Experimentally, LaCuO3 (R-3c) has a volume of 11.54 Å³/atom (diffraction). LaCuO3 (space group R-3c) was studied in BEEF-vdW, where its volume per atom equals 12.0 Å3/atom. Within r2SCAN, NpI₃ (space group P6₃/m, #176) is found to have a volume per atom of 39.3 Å3/atom. LuMgF₅ (space group C2/c, #15) was studied in r2SCAN (remark: doubtful), where its harmonic average of the effective mass of holes over crystal directions equals 4.979 mₑ. Within rev-vdW-DF2, C₅As₄ (space group R3c, #161) is found to have a lowest q = 0 optical phonon frequency ν_opt (minus sign if imaginary) of 16.33 1/cm. Within PBEsol, Fe2Pd3 (space group Cmcm) (spins up-up-down-down) is found to have a net spin moment of 0.00 μB/atom. Sn₂HfSe₅S (space group Cm, #8) (in the unit cell of Sn₂PtSe₅S) was studied in HSE06+D3(BJ), where its calculated min. direct gap equals 1.327 eV. Ba₃SrFe₂O₉ (space group P-3m1, #164) was studied in r2SCAN (remark: doubtful), where its electron effective mass equals 3.06 mₑ. In₁₂C₂P₃N (space group P1, #1) was studied in r2SCAN, where its electronic density of states near the Fermi level (within about 0.4 eV) equals 0.245 states/eV per atom. In the lab, GeO2 (rutile, P42/mnm) shows a band gap of 4.6 eV. Within HSE06, GeO₂ (space group I4₁/amd, #141) is found to have a calculated min. direct gap of 5.215 eV. CdGeCl₆ (space group R-3, #148) was studied in HSE06, where its B_0 equals 27 GPa. Within r2SCAN, MnTiVSe₄ (space group Cm, #8) (parallel magnetic moments) (remark: doubtful: the run may have ended in a false, metastable or unconverged electronic or spin state) is found to have an electronic density of states near the Fermi level (within about 0.4 eV) of 0.615 states/eV per atom and a spin polarization near the Fermi level of 12.24 %. Within HSE06+D3(BJ), C₁₀H₁₂N₂S₄ (space group P-1, #2) is found to have a calculated min. direct gap of 3.954 eV. Within PBEsol, SrPbZrVO₆ (space group F-43m, #216) (in the unit cell of SrCaZrVO₆) is found to have a net spin moment of 0.10 μB/atom. PuIn2 (space group Fd-3m) was studied in rMS-RPBEl (remark: doubtful: the average over energy may be far from the value at the Fermi level itself, and can even change the other way), where its electronic density of states near the Fermi level (within about 0.2 eV) equals 2.558 states/eV per atom. Within PBEsol, FePt₅ (space group C2/m, #12) (remark: doubtful: the run may have ended in a false, metastable or unconverged electronic or spin state) is found to have a Fe-site bond length averaged over the 12 nearest neighbours of 2.679 Å. Within SCAN+rVV10, IrCuO₄ (space group I4₁md, #109) (remark: doubtful: it includes the strain energy of another functional's geometry) is found to have a formation enthalpy of -0.80 eV per atom.